Calculated properties

Formula, Symmetry, Case, Functional, Remark, Result, experiment
tetragonal Pb2TiZrO6, P4/mmm, -, AM05, -, harmonic mean of the directional hole effective masses 0.433 mₑ, -
orthorhombic ordered Si0.25Ge0.75O2, Immm, at 4.5 gigapascals, DFT (PBEsol), -, harmonic mean of the directional hole effective masses 1.235 mₑ, -
hexagonal ordered GaSe0.25S0.75, P-6m2, -, PBE+D3(BJ), -, harmonic mean of the directional hole effective masses 0.355 mₑ; energy relative to the ordered P3m1 structure 0.018 meV atom⁻¹, -
monoclinic MgGeO3, C2/m, +0.75% [100] uniaxial strain, DFT (PBE), -, harmonic mean of the directional hole effective masses 3.069 mₑ; E(ε) − E(0) 0.222 meV atom⁻¹; longitudinal stress in uniaxial tension (+) or compression (−) 0.809 GPa, -
orthorhombic PAsO4, Pnma, "biaxial ε_∥ = -2.4%, (001) plane", PBE+D3(BJ), doubtful, harmonic mean of the directional hole effective masses 2.418 mₑ, -
tetragonal Ga2AlAs3, I-4m2, -, PW91, -, harmonic mean of the directional hole effective masses 0.104 mₑ; Voigt–Reuss–Hill shear modulus 40.72 GPa; VRH Young's modulus 100.7 GPa; Hill-averaged Poisson ratio 0.236; empirically estimated Vickers hardness 6.148 GPa, -
monoclinic ordered Ta1.5Nb0.5O5, Pm, "biaxial ε_∥ = +1.6%, (001) plane", DFT-LDA, doubtful, harmonic mean of the directional hole effective masses 2.154 mₑ, -
In5PS4Cl2, Amm2, -, revPBE, -, harmonic mean of the directional hole effective masses 0.479 mₑ, -
triclinic ScInSiGeO7, P1, "+2.4% equibiaxial strain in (001), other strain components zero", DFT (PBE), -, harmonic mean of the directional hole effective masses 2.253 mₑ, -
tetragonal Sc2InAl2N5, I4/mmm, -1% [001] uniaxial strain, DFT (PBEsol), -, harmonic mean of the directional hole effective masses 0.333 mₑ; E(ε) − E(0) 1.028 meV atom⁻¹; longitudinal stress in uniaxial tension (+) or compression (−) -3.058 GPa, -
monoclinic ScSbSeTe2, P2_1/m, "biaxial ε_∥ = -1.5%, (001) plane", PBE+D3(BJ), -, harmonic mean of the directional hole effective masses 0.392 mₑ; E(ε) − E(0) 3.262 meV atom⁻¹; mean in-plane stress σ_∥ (positive = tensile) -1.218 GPa, -
tetragonal PbTiO3, P4mm, -, PW91, -, harmonic mean of the directional hole effective masses 0.481 mₑ, -
trigonal SrZnO2, P3m1, at 0.5 gigapascals, DFT-LDA, doubtful, harmonic mean of the directional hole effective masses 5.677 mₑ, -
tetragonal NaLaHfSnO6, I-4, -, r2SCAN meta-GGA, doubtful, harmonic mean of the directional hole effective masses 1.758 mₑ, -
cubic KCaSnNbO6, F-43m, -, DFT (PBEsol), doubtful, harmonic mean of the directional hole effective masses 1.325 mₑ, -
monoclinic NaHSO4, P2_1/c, -, DFT (PBE), doubtful, harmonic mean of the directional hole effective masses 8.237 mₑ, -
defect chalcopyrite ZnGa2S4, -, "biaxial ε_∥ = +1%, (001) plane", r2SCAN meta-GGA, -, harmonic mean of the directional hole effective masses 0.496 mₑ; E(ε) − E(0) 0.772 meV atom⁻¹; mean in-plane stress σ_∥ (positive = tensile) 0.684 GPa, -
monoclinic B12GeC2, Cm, -, GLLB-SC, doubtful, harmonic mean of the directional hole effective masses 0.821 mₑ, -
MnSO4, Cmcm, +0.75% biaxial strain in the (100) plane, DFT-LDA, -, harmonic mean of the directional hole effective masses 1.232 mₑ; largest local spin magnetic moment μ_spin 4.831 μ_B, "unstrained MnSO4 (Cmcm): ordered moment = 4.8 μB (for Mn, 4.2 K, neutron powder diffraction)"
B2NP, R3m, -, DFT (PBE), -, harmonic mean of the directional hole effective masses 0.298 mₑ; Voigt–Reuss–Hill shear modulus 182.8 GPa; VRH Young's modulus 426.4 GPa; C11 424.7 GPa; C12 99.36 GPa, -
trigonal ordered MoSe0.5Te1.5, P3m1, "+1.5% equibiaxial strain in (0001), other strain components zero", DFT (PBE), -, harmonic mean of the directional hole effective masses 1.204 mₑ, -
trigonal ordered Ga0.125Al0.875N, P3m1, same cell size and shape as InAl7N8, DFT (PBEsol), -, harmonic mean of the directional hole effective masses 0.765 mₑ, -
monoclinic PdPtI4, Pc, -, DFT (PBEsol), -, harmonic mean of the directional hole effective masses 0.672 mₑ; Voigt–Reuss–Hill shear modulus 9.95 GPa; VRH Young's modulus 23.61 GPa; Hill-averaged Poisson ratio 0.186; polycrystalline longitudinal elastic wave velocity v_l 1.900 km s⁻¹, -
orthorhombic Ga4AlP4As, Imm2, "biaxial ε_∥ = +0.8%, (001) plane", DFT (PBEsol), -, harmonic mean of the directional hole effective masses 0.208 mₑ; E(ε) − E(0) 0.976 meV atom⁻¹; mean in-plane stress σ_∥ (positive = tensile) 1.032 GPa, -